Simulation summary

[CHGNet 0.3.0 (machine-learned potential)] L10 PdFe (remark: doubtful: it relaxed to a cell whose proportions differ from the given one's by over 8%): c44 = 33.39 GPa, Hill-averaged Poisson ratio = 0.426, polycrystalline longitudinal sound velocity = 3.874 km s⁻¹, vt (polycrystal) = 1.395 km s⁻¹, θD from the mean sound velocity = 196.3 K
[PET-OMAD-S+D3(BJ) (machine-learned potential)] rhombohedral YInAl2N4 (space group R3m, rhombohedral): c44 = 113.9 GPa, Hill-averaged Poisson ratio = 0.234, polycrystalline longitudinal sound velocity = 7.788 km s⁻¹, vt (polycrystal) = 4.591 km s⁻¹, θD from the mean sound velocity = 689.7 K
[WC] Pd (space group Fm-3m): c44 = 81.86 GPa, Hill-averaged Poisson ratio = 0.376, polycrystalline longitudinal sound velocity = 4.781 km s⁻¹, vt (polycrystal) = 2.128 km s⁻¹, θD from the mean sound velocity = 292.0 K [experiment: C44 71.73 GPa (single crystal, 300 K), Poisson's ratio 0.39 (fcc), longitudinal speed of sound 4.68 km/s (polycrystal), transverse speed of sound 1900 m/s (fcc), Debye temperature 275 K (fcc, 298 K, calorimetric)]
[MACE-MPA-0 (machine-learned potential)] hexagonal NiPd (space group P-6m2, hexagonal): c44 = 56.54 GPa, Hill-averaged Poisson ratio = 0.329, polycrystalline longitudinal sound velocity = 4.988 km s⁻¹, vt (polycrystal) = 2.519 km s⁻¹, θD from the mean sound velocity = 354.2 K
[PET-OMat-S (machine-learned potential)] CuAu-ordered Ga2AsSb (space group P-4m2), on the lattice of Al2AsSb: c44 = 42.16 GPa, Hill-averaged Poisson ratio = 0.241, polycrystalline longitudinal sound velocity = 4.299 km s⁻¹, vt (polycrystal) = 2.513 km s⁻¹, θD from the mean sound velocity = 277.4 K
[GFN1-xTB (tight binding)] HfV3N4 (space group P4/mmm): c44 = 76.87 GPa, Hill-averaged Poisson ratio = 0.316, polycrystalline longitudinal sound velocity = 5.907 km s⁻¹, vt (polycrystal) = 3.065 km s⁻¹, θD from the mean sound velocity = 496.3 K
[PBE+D3(BJ)] trigonal ordered GaTe0.25Se0.25S0.5 (space group P3m1, trigonal): c44 = 11.76 GPa
[r2SCAN meta-GGA] B2 CoFe (space group Pm-3m, cubic): c44 = 147.4 GPa, largest atomic spin magnetic moment = 3.106 μ_B [experiment: ordered moment 2.9 μB (for Fe, ordered alloy, neutron diffraction and magnetometer)]
[PET-OMat-S (machine-learned potential)] rhombohedral Zn2AsBr (space group R3m, rhombohedral) (remark: doubtful: it relaxed to a cell whose proportions differ from the given one's by over 8%): c44 = 12.46 GPa
[SevenNet-0 (machine-learned potential)] BaCo2ZrO6 (space group P4/mmm): c44 = 8.18 GPa
[SevenNet-l3i5 (machine-learned potential)] SrTiI2 (space group P-3m1): c44 = 19.27 GPa, Hill-averaged Poisson ratio = 0.326, polycrystalline longitudinal sound velocity = 2.723 km s⁻¹, vt (polycrystal) = 1.384 km s⁻¹, θD from the mean sound velocity = 147.9 K
[GGA-PBEsol] B2 ZrOs: c44 = 96.98 GPa, melting temperature = 2202 K, Hill-averaged Poisson ratio = 0.294, polycrystalline longitudinal sound velocity = 5.235 km s⁻¹, vt (polycrystal) = 2.826 km s⁻¹, θD from the mean sound velocity = 364.4 K
[PET-OMat-S (machine-learned potential)] trigonal ordered Hf0.5Zr0.5N (space group P3m1, trigonal): c44 = 114.2 GPa, Hill-averaged Poisson ratio = 0.251, polycrystalline longitudinal sound velocity = 6.404 km s⁻¹, vt (polycrystal) = 3.692 km s⁻¹, θD from the mean sound velocity = 534.0 K
[SevenNet-0 (machine-learned potential)] tetragonal ordered Ti0.5Zr0.5C (space group P4/mmm, tetragonal): c44 = 123.4 GPa, Hill-averaged Poisson ratio = 0.239, polycrystalline longitudinal sound velocity = 8.986 km s⁻¹, vt (polycrystal) = 5.260 km s⁻¹, θD from the mean sound velocity = 762.5 K
[Stillinger-Weber (force field)] tetragonal Zn3S2Te (space group I-4m2, tetragonal): c44 = 26.62 GPa, Hill-averaged Poisson ratio = 0.354, polycrystalline longitudinal sound velocity = 5.229 km s⁻¹, vt (polycrystal) = 2.484 km s⁻¹, θD from the mean sound velocity = 293.4 K
[MACE-MPA-0 (machine-learned potential)] trigonal BaMg2P2 (space group P-3m1, trigonal): c44 = 45.81 GPa, Hill-averaged Poisson ratio = 0.229, polycrystalline longitudinal sound velocity = 5.810 km s⁻¹, vt (polycrystal) = 3.443 km s⁻¹, θD from the mean sound velocity = 388.5 K
[PET-OMAD-S (machine-learned potential)] trigonal Pb3C2Ge (space group P3m1, trigonal): c44 = 20.71 GPa
[SevenNet-l3i5 (machine-learned potential)] trigonal ordered CuIn0.5Al0.5Se2 (space group P-3m1, trigonal): c44 = 4.84 GPa, Hill-averaged Poisson ratio = 0.383
[GGA-PBE] indium(III) nitride (InN) (remark: doubtful): c44 = 45.51 GPa, Hill-averaged Poisson ratio = 0.314, Vickers hardness HV from an empirical formula = 7.788 GPa, polycrystalline longitudinal sound velocity = 5.345 km s⁻¹, vt (polycrystal) = 2.786 km s⁻¹, θD from the mean sound velocity = 367.6 K [experiment: Vickers hardness 11.2 GPa, Debye temperature 660 K (wurtzite, calorimetric, calorimetry); InN (P63mc): C44 55 GPa (film, grazing-incidence inelastic x-ray scattering)]
[PET-MAD-S 1.6 (machine-learned potential)] tetragonal LaAgGa3 (space group I-4m2, tetragonal): c44 = 43.72 GPa, Hill-averaged Poisson ratio = 0.288, polycrystalline longitudinal sound velocity = 4.094 km s⁻¹, vt (polycrystal) = 2.232 km s⁻¹, θD from the mean sound velocity = 271.9 K
[PET-OMat-S (machine-learned potential)] trigonal Zn5HgTe6 (space group P3m1, trigonal): c44 = 16.10 GPa
[GGA-PBE] cubic MgTiAgTl (space group F-43m, cubic): c44 = 46.27 GPa, Hill-averaged Poisson ratio = 0.320, polycrystalline longitudinal sound velocity = 3.802 km s⁻¹, vt (polycrystal) = 1.955 km s⁻¹, θD from the mean sound velocity = 241.5 K
[PET-OMat-S (machine-learned potential)] tetragonal ordered Hg0.2Cd0.8Te (space group I-4, tetragonal): c44 = 18.33 GPa, Hill-averaged Poisson ratio = 0.333, polycrystalline longitudinal sound velocity = 2.944 km s⁻¹, vt (polycrystal) = 1.473 km s⁻¹, θD from the mean sound velocity = 148.3 K
[MACE-MPA-0 (machine-learned potential)] MnCoPtNi9 (space group P4mm): c44 = 127.7 GPa, Hill-averaged Poisson ratio = 0.293, polycrystalline longitudinal sound velocity = 5.786 km s⁻¹, vt (polycrystal) = 3.131 km s⁻¹, θD from the mean sound velocity = 460.1 K